First-principles data

Calculations on ordered Mg0.5Zn0.5SnO2 in P4/nmm with r²SCAN+D3(BJ) yield a hole effective mass (harmonic mean over directions) of 0.677 m_e.
With DFT-PBEsol, we obtain for α-aluminum an elastic constant C44 of 38.52 GPa, a Poisson's ratio ν_H in the Hill approximation of 0.318, a polycrystalline longitudinal sound velocity of 6.831 km s⁻¹, a shear sound speed (polycrystalline) of 3.527 km s⁻¹ and a Debye characteristic temperature from elastic data of 464.4 K. In experiments on it, the C44 is 28.34 GPa (single crystal, 298 K), the Poisson's ratio is 0.34 (bulk), the longitudinal speed of sound is 6.26 km/s (293 K, isotropic solid), the transverse speed of sound is 3.111 km/s (isotropic, derived from tabulated elastic moduli) and the Debye temperature is 375 K.
With GFN1-xTB (tight binding), we obtain for PbSi5C6 in P31m a hole effective mass (harmonic mean over directions) of 1.016 m_e, a G_Hill of 117.1 GPa, a polycrystalline Young's modulus (Hill) of 290.3 GPa, an elastic constant C11 of 358.2 GPa and an elastic constant C12 of 116.5 GPa.
With DFT-PBEsol, we obtain for KTaO3 in Pm-3m a theoretical band gap of 2.13 eV. In experiments on it, the band gap is 3.5 eV (perovskite, approximate).
With DFT-PBE, we obtain for RuCoCdAl in P4mm a mass density of 8.573 g/cm3, an average nearest-neighbour interatomic distance of 2.579 angstrom, a lattice constant a of 3.021 angstrom, a c lattice constant of 6.354 angstrom and an average Cd-site bond length (14 nearest neighbors) of 2.923 angstrom.
With DFT-PBEsol, we obtain for Sc2InN3 in C2/m (under uniaxial strain of +1.5% in the [001] direction) a lattice constant a of 16.57 angstrom, a b of 3.201 angstrom, a c lattice constant of 5.643 angstrom, a mass density of 5.803 g/cm3, an average nearest-neighbour interatomic distance of 2.238 angstrom and a min. In–1NN distance of 2.289 angstrom.
Calculations on Zn3Al2Ge3N8 in Pm (under uniaxial strain of -2.4% in the [100] direction) with MACE-MPA-0 (machine-learned potential) yield a total energy per atom referenced to zero strain of 4.169 meV/atom and a σ (uniaxial, tension positive) of -4.498 GPa.
Calculations on CoPd3 in P-6m2 (under 2 GPa) with DFT-PBEsol yield a magnetization M of 0.67 Bohr magnetons per atom. In the lab, CoPd3 (phase not stated) at ambient pressure shows a saturation moment per atom of 0.85 μB (extrapolated to 0 K and infinite field, magnetic induction).
With TPSS, we obtain for gadolinium metaborate (GdB3O6) in C2/c a magnetization M of 0.70 Bohr magnetons per atom.
Calculations on Pb2Ag2CTe in P-6m2 with DFT-PBEsol yield a mass density of 9.202 g/cm3, an average nearest-neighbour interatomic distance of 2.694 angstrom, a lattice constant a of 4.379 angstrom, a c lattice constant of 8.364 angstrom and an average Pb-site bond length (6 nearest neighbors) of 3.024 angstrom.
Calculations on MgCo4O5 in R3m with MACE-MPA-0 (machine-learned potential) yield a K_0 of 142 GPa.
Calculations on δ-gallium selenide in P63mc (biaxial ε_∥ = -1.2%, (0001) plane) with PBE+D3(BJ) yield an out-of-plane strain ε_⊥ for the (0001) orientation of 0.669 %.
Calculations on BaSrHfTaO6 in F-43m with DFT-PBEsol yield a density of states N(E) averaged over approximately E_F ± 0.2 eV of 0.202 states/eV per atom.
With r²SCAN+D3(BJ), we obtain for AuSn2Bi2 in C222 a volume per atom of 27.4 Å3/atom.
With DFT-PBE, we obtain for SiIn in P63mc a heat of formation of 0.48 eV per atom.
With rev-vdW-DF2, we obtain for Ge2Ga2O5 in P-3m1 a volume per atom of 11.9 Å3/atom.
Calculations on ordered In0.5Al0.5Sb in R3m with DFT-PBE yield a lattice constant a of 4.545 angstrom, a c lattice constant of 22.28 angstrom, a mass density of 4.815 g/cm3, an average nearest-neighbour interatomic distance of 2.740 angstrom, a min. Al–1NN distance of 2.692 angstrom and a largest Al–ligand distance in the first coordination shell of 2.751 angstrom.
Calculations on In2GaAlSe6 in R3 (+1% uniaxial strain along [0001]) with DFT-r2SCAN (remark: doubtful: the gap is so narrow that the bands may be crossed or inverted) yield a theoretical smallest direct gap of 0.271 eV.
Calculations on Ti3SiO8 in P2/m (-3.6% biaxial strain in (001), no Poisson relaxation) with DFT-PBE (remark: doubtful) yield an electron band mass of 1.06 m_e.
Calculations on Ga3PAs2 in Cm (under uniaxial strain of +2% in the [010] direction) with MACE-MPA-0 (machine-learned potential) yield a volume per atom of 22.9 Å3/atom.
Calculations on SnZnS2 in P-6m2 with rev-vdW-DF2 yield a volume per atom of 27.9 Å3/atom.
With DFT-PBE, we obtain for titanium orthosilicate (TiSiO4) in Cmmm (biaxial ε_∥ = -0.8%, (010) plane) a total energy per atom referenced to zero strain of 3.023 meV/atom and an average of the two in-plane principal stresses (tension taken as positive) of -6.061 GPa.
With DFT-PBE, we obtain for ZnCd5Te6 in P31m a theoretical smallest direct gap of 0.852 eV.
Calculations on TiMo in Cmmm (+1.2% shear strain between [100] and [010]) with PET-MAD-S 1.6 (machine-learned potential) yield a total energy per atom referenced to zero strain of 0.387 meV/atom and a shear stress of 0.645 GPa.
Calculations on AgLi2F3 in Immm (under 4.5 GPa) with PBE+D3(BJ) yield a hole effective mass (harmonic mean over directions) of 1.371 m_e.
Calculations on zinc-blende indium phosphide with DFT-PBE yield a volume per atom of 26.4 Å3/atom. In experiments on it, the volume is 25.27 Å³/atom (diffraction).
Calculations on AgCuCl2 in P3m1 (+3.6% biaxial strain in (0001), no Poisson relaxation) with AM05 yield an electron band mass of 0.27 m_e.
With PET-OMat-S (machine-learned potential), we obtain for cubic antiperovskite Ba3NAs (under uniaxial strain of -0.5% in the [111] direction) a volume per atom of 33.0 Å3/atom.
With WC, we obtain for Ru5Ni in P-6m2 a theoretical band gap of 0.00 eV.
Calculations on WCo3PtNi3 in P-4m2 with DFT-r2SCAN yield a magnetization M of 0.59 Bohr magnetons per atom.
Calculations on VSiC2 in P3m1 with PET-MAD-S 1.6 (machine-learned potential) yield a lowest Γ-point phonon frequency excluding acoustic modes (imaginary reported as negative) of 138.8 cm^-1.
Calculations on Cd5S2SeTe2 in R3m (-2.25% uniaxial strain along [0001]) with Stillinger-Weber (force field) yield a total energy per atom referenced to zero strain of 3.709 meV/atom and a σ (uniaxial, tension positive) of -1.823 GPa.